Calculated properties

When a Cd substitutional on Al in AlAs<sub>3</sub>B<sub>2</sub> in I-4m2 (1 out of 9) is calculated with PBEsol, the theoretical maximum bandgap in the neighbourhood of the Fermi energy is 0.235 eV and the theoretical energy gap between occupied and unoccupied states is 0.000 eV.

When neutral Se on the S site in ordered PbS<sub>0.5</sub>Se<sub>0.5</sub> in P4/nmm (periodic cell with 32 atoms) is calculated with r²SCAN, the theoretical maximum bandgap in the neighbourhood of the Fermi energy is 0.594 eV and the theoretical energy gap between occupied and unoccupied states is 0.594 eV. Measurements on undoped PbS0.5Se0.5 (alloy, Fm-3m) find a band gap of 0.33 eV (300 K).

When neutral Li at an interstitial site in Cd<sub>4</sub>HgZnS<sub>6</sub> (cadmium mercury zinc sulfide) in P3m1 (periodic cell with 36 atoms) is calculated with HSE06, the theoretical maximum bandgap in the neighbourhood of the Fermi energy is 1.566 eV and the theoretical energy gap between occupied and unoccupied states is 0.000 eV.

We ran r²SCAN+D4 on a Sr substitutional on Na in Na<sub>3</sub>Ca<sub>3</sub>InP<sub>4</sub> (sodium calcium indium phosphide) in P6<sub>3</sub>mc (1 out of 12) and found that its theoretical maximum bandgap in the neighbourhood of the Fermi energy is 1.224 eV and its theoretical energy gap between occupied and unoccupied states is 0.000 eV.

We ran HSE06 on CuHg<sub>2</sub>GaTe<sub>4</sub> (copper mercury gallium telluride) in I-42m and found that its theoretical maximum bandgap in the neighbourhood of the Fermi energy is 0.593 eV and its theoretical energy gap between occupied and unoccupied states is 0.593 eV.

When GeS<sub>7</sub>Sb<sub>4</sub> in P2<sub>1</sub>/m is calculated with revM06, the theoretical maximum bandgap in the neighbourhood of the Fermi energy is 2.998 eV and the theoretical energy gap between occupied and unoccupied states is 2.998 eV.

When Cd<sub>4</sub>Hg<sub>3</sub>Se<sub>2</sub>Te<sub>5</sub> in P1 is calculated with HSE06, the theoretical maximum bandgap in the neighbourhood of the Fermi energy is 0.594 eV and the theoretical energy gap between occupied and unoccupied states is 0.594 eV.

When a C substitutional on O (6-fold site) in BaZrO<sub>3</sub> (barium zirconium oxide) in I4/mcm (4.17% C substitution) is calculated with HSE06, the theoretical maximum bandgap in the neighbourhood of the Fermi energy is 2.220 eV, the theoretical energy gap between occupied and unoccupied states is 2.220 eV, the net spin magnetization integrated over the cell is 2 Bohr magnetons and the largest local magnetic moment (spin contribution) is 0.710 Bohr magnetons. In experiments on undoped BaZrO3 (Pm-3m), the band gap is 5.02 eV (powder, diffuse reflectance).

When Rb2ZrCl2I4 in C2/m is calculated with SG4, the theoretical maximum bandgap in the neighbourhood of the Fermi energy is 1.981 eV and the theoretical energy gap between occupied and unoccupied states is 1.981 eV.

We ran r²SCAN+D3(BJ) on a Ga substitutional on Ge in chalcopyrite As<sub>2</sub>GeMg (1 out of 8) and found that its theoretical maximum bandgap in the neighbourhood of the Fermi energy is 1.209 eV and its theoretical energy gap between occupied and unoccupied states is 0.000 eV.

We ran HSE06 on a Si substitutional on B in BC<sub>4</sub>N<sub>4</sub>Rb in I4<sub>1</sub>/a (1 out of 4) and found that its theoretical maximum bandgap in the neighbourhood of the Fermi energy is 4.457 eV, its theoretical energy gap between occupied and unoccupied states is 1.730 eV, its net spin magnetization integrated over the cell is 1 Bohr magnetons and its largest local magnetic moment (spin contribution) is 0.130 Bohr magnetons.

When As<sub>2</sub>O<sub>8</sub>SrZr in C2/m is calculated with DD-r²SCANH, the theoretical maximum bandgap in the neighbourhood of the Fermi energy is 7.154 eV and the theoretical energy gap between occupied and unoccupied states is 7.154 eV.

We ran HSE06 on neutral Ga on the As site (site 1 of 4) in ordered Ga<sub>0.125</sub>Al<sub>0.875</sub>P<sub>0.5</sub>As<sub>0.5</sub> in P1 (periodic cell with 32 atoms) (remark: doubtful: the moment doesn't fit the electron count, so bands are partly filled on this k-mesh) and found that its theoretical maximum bandgap in the neighbourhood of the Fermi energy is 0.510 eV, its theoretical energy gap between occupied and unoccupied states is 0.000 eV, its net spin magnetization integrated over the cell is 1 Bohr magnetons and its largest local magnetic moment (spin contribution) is 0.177 Bohr magnetons.

When a Te substitutional on S in GeS<sub>2</sub> in I-42d (1 out of 32) is calculated with HSE06, the theoretical maximum bandgap in the neighbourhood of the Fermi energy is 3.043 eV and the theoretical energy gap between occupied and unoccupied states is 3.043 eV. Experiment gives undoped GeS2 (amorphous) an optical gap of 3.2 eV (298 K, approximate).

We ran PBEsol on O substituting for F in Li2TiF6 in P-31m (2.78% O) and found that its theoretical maximum bandgap in the neighbourhood of the Fermi energy is 2.702 eV and its theoretical energy gap between occupied and unoccupied states is 0.753 eV.

We ran PBEsol on a Mn substitutional on Fe in Zr<sub>2</sub>FePtSb<sub>2</sub> (zirconium iron platinum antimonide) in I-42d (1 out of 4) and found that its theoretical maximum bandgap in the neighbourhood of the Fermi energy is 0.771 eV and its theoretical energy gap between occupied and unoccupied states is 0.000 eV.

We ran rMS-RPBEl on a neutral Ni vacancy in AgNi<sub>2</sub>GaF<sub>8</sub> (silver nickel gallium fluoride) in Cmmm (periodic cell with 24 atoms) and found that its theoretical maximum bandgap in the neighbourhood of the Fermi energy is 1.065 eV and its theoretical energy gap between occupied and unoccupied states is 0.036 eV.

We ran optB88-vdW on a Pb substitutional on Bi in IrBiS (iridium bismuth sulfide) in Pca2<sub>1</sub> (1 out of 8) and found that its theoretical maximum bandgap in the neighbourhood of the Fermi energy is 0.449 eV and its theoretical energy gap between occupied and unoccupied states is 0.000 eV.

We ran DD-RSH-CAM on a Bi substitutional on Si in high-pressure clinoenstatite (MgO<sub>3</sub>Si) in C2/c (1 out of 8) (remark: doubtful) and found that its theoretical maximum bandgap in the neighbourhood of the Fermi energy is 3.950 eV. In experiments on undoped MgO3Si (enstatite, Pbca), the band gap is 8.8 eV (300 K, normal-incidence specular reflectance).

When a Sn substitutional on Sb (site 2 of 2) in S<sub>2</sub>Sb in C2/m (1 out of 12) is calculated with rVV10, the theoretical maximum bandgap in the neighbourhood of the Fermi energy is 0.842 eV and the theoretical energy gap between occupied and unoccupied states is 0.000 eV.

When Mg<sub>3</sub>Cd<sub>2</sub>ZnTe<sub>6</sub> (magnesium cadmium zinc telluride) in P-4m2 is calculated with DSH, the theoretical maximum bandgap in the neighbourhood of the Fermi energy is 2.846 eV and the theoretical energy gap between occupied and unoccupied states is 2.846 eV.

We ran HSE06 on PtS<sub>2</sub>Se<sub>4</sub>Sn<sub>2</sub> in P3m1 and found that its theoretical maximum bandgap in the neighbourhood of the Fermi energy is 0.760 eV and its theoretical energy gap between occupied and unoccupied states is 0.760 eV.

We ran DD-PBE0 on ZnGa<sub>2</sub>Se<sub>4</sub> (zinc gallium selenide) in P-42m and found that its theoretical maximum bandgap in the neighbourhood of the Fermi energy is 2.118 eV and its theoretical energy gap between occupied and unoccupied states is 2.118 eV. When ZnGa2Se4 (phase not stated) is measured, the band gap is 2.2 eV (298 K, approximate).

When ordered Sc<sub>0.75</sub>In<sub>0.25</sub>N in Cmmm is calculated with CAM-B3LYP, the theoretical maximum bandgap in the neighbourhood of the Fermi energy is 4.628 eV and the theoretical energy gap between occupied and unoccupied states is 4.628 eV.

We ran TASK on a neutral vanadium vacancy in VNbO<sub>4</sub> (vanadium niobium oxide) in C2/c (periodic cell with 24 atoms) (remark: doubtful) and found that its theoretical maximum bandgap in the neighbourhood of the Fermi energy is 1.543 eV.

When Ga7Te10 in R32 is calculated with LDA, the theoretical maximum bandgap in the neighbourhood of the Fermi energy is 0.816 eV and the theoretical energy gap between occupied and unoccupied states is 0.816 eV.

We ran HSE06+D3(BJ) on a neutral Cl vacancy (next to 2 Mg and 1 V) in MgV2Cl6 in C2/m (27-atom cell) (remark: not the ground state) and found that its theoretical maximum bandgap in the neighbourhood of the Fermi energy is 1.924 eV, its theoretical energy gap between occupied and unoccupied states is 1.924 eV, its net spin magnetization integrated over the cell is 19 Bohr magnetons and its largest local magnetic moment (spin contribution) is 2.831 Bohr magnetons.

We ran DSH on As substituting for Ga in hexagonal YGaO3 in P63cm (1 in 6) and found that its theoretical maximum bandgap in the neighbourhood of the Fermi energy is 4.193 eV and its theoretical energy gap between occupied and unoccupied states is 4.193 eV.

When a neutral Zn vacancy (6-fold site) in ordered Zn<sub>2</sub>Sn<sub>0.5</sub>Ge<sub>0.5</sub>O<sub>4</sub> in C2/m (periodic cell with 28 atoms) is calculated with HSE06 (remark: doubtful: the moment doesn't fit the electron count, so bands are partly filled on this k-mesh), the theoretical maximum bandgap in the neighbourhood of the Fermi energy is 1.411 eV, the theoretical energy gap between occupied and unoccupied states is 0.000 eV, the net spin magnetization integrated over the cell is 1.5 Bohr magnetons and the largest local magnetic moment (spin contribution) is 0.557 Bohr magnetons.

We ran HSE06+D3(BJ) on a P substitutional on S (site 2 of 5) in ordered Sn<sub>0.6</sub>Ge<sub>0.4</sub>SSe in P1 (1 out of 10) and found that its theoretical maximum bandgap in the neighbourhood of the Fermi energy is 0.329 eV, its net spin magnetization integrated over the cell is 1 Bohr magnetons and its largest local magnetic moment (spin contribution) is 0.224 Bohr magnetons.

We ran PBEsol on a Cd substitutional on In in ordered ZnIn<sub>0.5</sub>Al<sub>1.5</sub>O<sub>4</sub> in R-3m (1 out of 4) and found that its theoretical maximum bandgap in the neighbourhood of the Fermi energy is 2.295 eV and its theoretical energy gap between occupied and unoccupied states is 0.000 eV.

When ordered ZnS<sub>0.2</sub>Te<sub>0.05</sub>Se<sub>0.75</sub> in P1 is calculated with GW (G0W0 from r²SCAN), the theoretical maximum bandgap in the neighbourhood of the Fermi energy is 2.501 eV and the theoretical energy gap between occupied and unoccupied states is 2.501 eV.